DFT results

In experiments on V3Ge (Pm-3n), a = 4.77 Å (powder). With MS2, we obtain for A15 V3Ge (Pm-3n) an a-axis length of 4.719 angstrom. Experiment gives CsErZnSe3 (Cmcm) a = 4.117, b = 15.816, c = 10.857 Å (153 K, diffraction, on the paper's own axes). Calculations on CsErZnSe₃ (Cmcm) with GGA-PBEsol yield an a-axis length of 4.069 angstrom, a unit cell dimension b of 15.806 angstrom and a c of 10.718 angstrom. In experiments on RbCl (Fm-3m), the static permittivity is 4.934 (300 K). Calculations on B1 RbCl with revPBE+D3 yield a static dielectric constant ε0 of 5.3. In experiments on CdS (P63mc), the band gap is 2.4 eV (bulk). Calculations on wurtzite CdS (lattice parameters and atomic positions from r2SCAN+rVV10) with G0W0 from r2SCAN yield a theoretical band gap Eg of 2.56 eV. Measurements on Th2S3 (Pnma) find a = 10.99, b = 3.96, c = 10.85 Å (diffraction, on the paper's own axes). With vdW-DF3-opt2, we obtain for Th₂S₃ (Pnma) an a-axis length of 10.846 angstrom, a unit cell dimension b of 3.918 angstrom and a c of 10.794 angstrom. Calculations on Cs₂In₂(Te₄O₁₀)(TeO₃)₂ (P-1) with r2SCANh yield a theoretical band gap Eg of 4.32 eV. In experiments on KBO2 (R-3c), the formation enthalpy is -981.6 kJ/mol, or -2.543 eV/atom (298.15 K). Calculations on KBO₂ (R-3c) with HSE yield an E_form of -2.37 eV/atom. Experiment gives YbP (Fm-3m) a volume of 21.39 Å³/atom (diffraction). Calculations on YbP (Fm-3m) with revPBE yield an average volume per atom of 22.8 Å³ per atom. Experimentally, ZrS2 (P-3m1) has a highest zone-centre phonon of 332.7 cm⁻¹ (1T trigonal (phase I), powder, Raman scattering). With r2SCAN+D4, we obtain for 1T-ZrS2 (P-3m1) (remark: without LO-TO splitting) an ω_max(Γ) of 328 cm^-1. Calculations on C15 NbCr₂ (Fd-3m) with LAK yield a stiffness matrix element C33 of 220 GPa, a stiffness matrix element C44 of 80.6 GPa and a stiffness matrix element C66 of 80.6 GPa. In experiments on RbPSe6 (Pca21), the volume is 28.92 Å³/atom (293 K, diffraction). Calculations on RbPSe₆ (Pca2₁) with DFT-LDA yield an average volume per atom of 26.2 Å³ per atom. Calculations on Li₂SO₄·H₂O (P2₁) with B3LYP yield a theoretical direct gap Eg^dir of 7.74 eV. Experimentally, HgGa2Se4 (I-4) has a = 5.715, c = 10.78 Å (defect chalcopyrite, 298 K). With PBE0, we obtain for defect chalcopyrite HgGa₂Se₄ an a-axis length of 5.807 angstrom and a c of 10.890 angstrom. In the lab, EuTe (Fm-3m) shows a C11 of 93.6 GPa (single crystal, 77.6 K, ultrasonic velocities) and a C12 of 6.7 GPa (single crystal, 77.6 K, ultrasonic velocities). With LAK, we obtain for rock-salt EuTe (Fm-3m) a shear modulus of a randomly oriented polycrystal of 24.0 GPa, an effective isotropic Young modulus Y of 58.4 GPa, an isotropic Poisson ratio ν of 0.219, a stiffness matrix element C11 of 86.8 GPa, a stiffness matrix element C12 of 8.6 GPa and a stiffness matrix element C13 of 8.6 GPa. As measured, Ir (Fm-3m) has a = 3.839 Å (293 K). With rev-vdW-DF2, we obtain for Ir an a-axis length of 3.855 angstrom. Measurements on FeSb2S4 (Pnma) find a = 11.385, b = 3.765, c = 14.147 Å (orthorhombic berthierite, Pnma setting, powder XRD, on the paper's own axes). With r²SCAN, we obtain for berthierite (FeSb₂S₄) an a-axis length of 11.589 angstrom, a unit cell dimension b of 3.753 angstrom and a c of 14.387 angstrom.